First-principles data

Crystal & Symmetry & Case & Method & Remark & Result & lab value \\
\hline
RuNb3O8 & R-3 & - & AM05 & doubtful: the average over energy may be far from the value at the Fermi level itself, and can even change the other way & D(E) averaged from about 0.4 eV below to about 0.4 eV above E$_{F}$ 0.595 states/eV per atom & - \\
SnSTe & - & two-dimensional (2D) nanosheet & PBE & doubtful & work function Φ 5.5 eV & - \\
WReS4 & - & sheet & r2SCAN & - & D(E) averaged from about 0.2 eV below to about 0.2 eV above E$_{F}$ 0.518 states/eV per atom & - \\
MoTe$_{2}$ & - & two-dimensional (2D) nanosheet, +1% biaxial strain in its plane & Stillinger-Weber (force field) & - & strain energy E$_{s}$ 2.391 meV/atom; avg. in-plane σ$_{2D}$ (tension > 0) 1.018 N/m & - \\
Y3GaC & Pm-3m & - & PBE & doubtful & D(E) averaged from about 0.2 eV below to about 0.2 eV above E$_{F}$ 0.219 states/eV per atom & - \\
CaFe$_{2}$In$_{3}$Al$_{6}$ & P6/mmm, No. 191 & - & PBE & - & net magnetic moment μ 0.0 μ_B/atom & - \\
IrCoAl$_{2}$ & P4/mmm, No. 123 & - & PBEsol & - & lowest ω$_{opt}$(Γ) (< 0 if imaginary) 160.4 cm-1 & - \\
Sn$_{3}$Se$_{2}$Te & P$\bar{3}$m1, No. 164 & - & SevenNet-0 (machine-learned potential) & - & elastic constant C$_{44}$ 35.33 GPa; isotropic Poisson ratio (VRH) 0.298; longitudinal wave speed c$_{L}$ in a polycrystal 3.290 km/s; polycrystalline shear wave velocity 1.765 km/s; θ$_{D}$ from elastic constants 190.2 K & - \\
Hg4S3Se & P3m1 & - & revPBE+D3 & - & atomic volume 26 Å³/atom & - \\
VSeO$_{4}$ & P2$_{1}$/c, No. 14 & spins ferromagnetic & PBEsol & - & largest atomic spin magnetic moment 0.646 Bohr magnetons & - \\
WMo3C4 & Pmm2 & +1.6% biaxial strain in the (001) plane & rSCAN & - & D(E) averaged from about 0.2 eV below to about 0.2 eV above E$_{F}$ 0.188 states/eV per atom & - \\
fcc La & - & - & rSCAN & - & atomic volume 37 Å³/atom & volume 37.30 Å³/atom (diffraction) \\
ordered In$_{0.5}$Al$_{0.5}$As$_{0.25}$Sb$_{0.75}$ & Pmm2, No. 25 & -0.8% biaxial strain in the (100) plane & HSE06 & - & computed band gap E$_{g}$ 1.1 eV & - \\
SI & Aea2, No. 41 & - & PET-OMAD-S+D3(BJ) (machine-learned potential) & - & atomic volume 28 Å³/atom & - \\
cubic RuTe$_{2}$ & - & +2% biaxial strain in the (001) plane & PBE & - & strain energy E$_{s}$ 14.56 meV/atom; mean biaxial stress (tension positive) 4.966 GPa & - \\
GeS & - & two-dimensional (2D) nanosheet & PBE & doubtful & m$_{h}$* (harmonic average over directions) 0.378 m0 & - \\